Crystal	Space group	experimental value	Theory	Formation energy per atom [eV/atom]
zinc-blende indium nitride	-	InN (P63mc): formation enthalpy -17 kJ/mol (298 K, Barin thermochemical tables)	r2SCAN	-0.09
CsTaCl₆ (cesium hexachlorotantalate)	Pmn2₁	CsTaCl6 (phase not stated): formation enthalpy -1410 kJ/mol (single crystal, 298 K)	r2SCAN	-1.84